Simulation summary

## Sr$_{2}$TiSnO$_{6}$ in P4/m, No. 83, -2.25% biaxial strain in the (110) plane
RPBE results
hole effective mass (harmonic mean over directions): 1.165 mₑ

## GdTiO$_{3}$ in Pm$\bar{3}$m, No. 221
MACE-MPA-0 (machine-learned potential) results
bulk modulus B$_{0}$: 210 GPa

## NbSiO$_{4}$ in Cmmm, No. 65
AM05 results
average DOS within approximately ±0.2 eV of the Fermi level: 0.205 states/eV per atom

## monoclinic ZrO2 in P21/c
MACE-MPA-0+D3(BJ) (machine-learned potential) results
cell volume per atom: 12 Å3/atom
experiment: volume = 11.70 Å³/atom (diffraction)

## Re$_{2}$SSe$_{3}$ in P$\bar{3}$m1, No. 164
PBE+D3(BJ) results
C$_{33}$: 71.09 GPa
C$_{44}$: 22.11 GPa

## LaFe4P12 in Im-3, +2.25% biaxial strain in the (001) plane
r2SCAN+rVV10 results
remark: doubtful
average DOS within approximately ±0.4 eV of the Fermi level: 0.297 states/eV per atom

## VO2 in I41/amd
GGA-PBE results
total magnetic moment per atom: 0.3 Bohr magnetons per atom

## YPb$_{2}$TaO$_{6}$ in Amm2, No. 38, +1.5% uniaxial strain along [010]
GGA-PBE results
effective mass of electrons: 0.46 mₑ

## SnTiS4 in P-3m1
PBE+D3(BJ) results
remark: doubtful: the gap is so narrow that the bands may be inverted
effective mass of electrons: 0.66 mₑ

## Ta$_{3}$Nb$_{2}$Ru$_{5}$ in P4/mmm, No. 123, -3% biaxial strain in the (110) plane
GGA-PBEsol results
ε$_{zz}$ (z normal to the (110) plane): 3.699 %

## In$_{8}$Se$_{5}$S$_{3}$ in Pm, No. 6
HSE06@PBE results
calculated E$_{g}$^dir: 1.176 eV

## LiPd$_{4}$CuAl$_{2}$ in R$\bar{3}$m, No. 166
PET-OMat-S (machine-learned potential) results
lowest q = 0 optical phonon frequency ν$_{opt}$ (minus sign if imaginary): 95.18 1/cm

## BaTmMn$_{2}$O$_{6}$ in Pmn2$_{1}$, No. 31
PBE+U results
ΔH$_{f}$: -2.7 eV atom⁻¹

## SrHfMn$_{2}$Ga$_{10}$ in Pmmm, No. 47, +2.4% biaxial strain in the (001) plane
r²SCAN results
average DOS within approximately ±0.4 eV of the Fermi level: 0.580 states/eV per atom

## VS$_{2}$, atomically thin sheet
GGA-PBEsol results
workfunction: 6.0 eV

## CdZnO$_{2}$ in P4/nmm, No. 129, on the lattice of GeZnO2
GGA-PBEsol results
mean distance to the closest neighbouring atom: 2.040 Å
average nearest-neighbor distance at the 4-coordinate Cd site: 2.135 Å

## Li2W2O7 in P-1, -2% biaxial strain in the (001) plane
GLLB-SC results
remark: doubtful
hole effective mass (harmonic mean over directions): 3.999 mₑ

## L12 Pd$_{3}$Fe
MACE-MPA-0 (machine-learned potential) results
bulk modulus B$_{0}$: 171 GPa
experiment: bulk modulus = 188 GPa (atomically ordered cubic (Cu3Au type), single crystal, high-pressure single-crystal neutron diffraction)

## SiO$_{2}$ in Cc, No. 9, -4.5% uniaxial strain along [100]
HSE06@PBE results
calculated E$_{g}$^dir: 7.435 eV
experiment: unstrained SiO2 (P42/mnm): optical gap = 8.75 eV (single crystal, 290 K, optical absorption threshold)

## WMo2 in Fmmm, +3.6% shear strain between [100] and [001]
revPBE results
average DOS within approximately ±0.2 eV of the Fermi level: 0.583 states/eV per atom
Fermi velocity averaged over the Fermi surface: 6.983 10⁵ m/s
E$_{strain}$: 7.750 meV/atom
shear stress component: 4.234 GPa

## Ga6AlAs7 in R3m, -1.5% uniaxial strain along [1-100]
GGA-PBEsol results
calculated band gap: 0.5 eV

## hcp Ni in P63/mmc, +1.6% uniaxial strain along [1-100]
r²SCAN results
remark: without LO-TO splitting
maximum zone-center phonon frequency (no LO-TO splitting): 290 1/cm

## Zn$_{2}$SSe in P3m1, No. 156, -1% biaxial strain in the (0001) plane
LDA results
E$_{strain}$: 1.863 meV/atom
average in-plane stress (tensile positive): -1.478 GPa

## β-SnF$_{2}$, +2% uniaxial strain along [100]
rev-vdW-DF2 results
E$_{strain}$: -0.117 meV/atom
uniaxial stress (tension positive): 0.186 GPa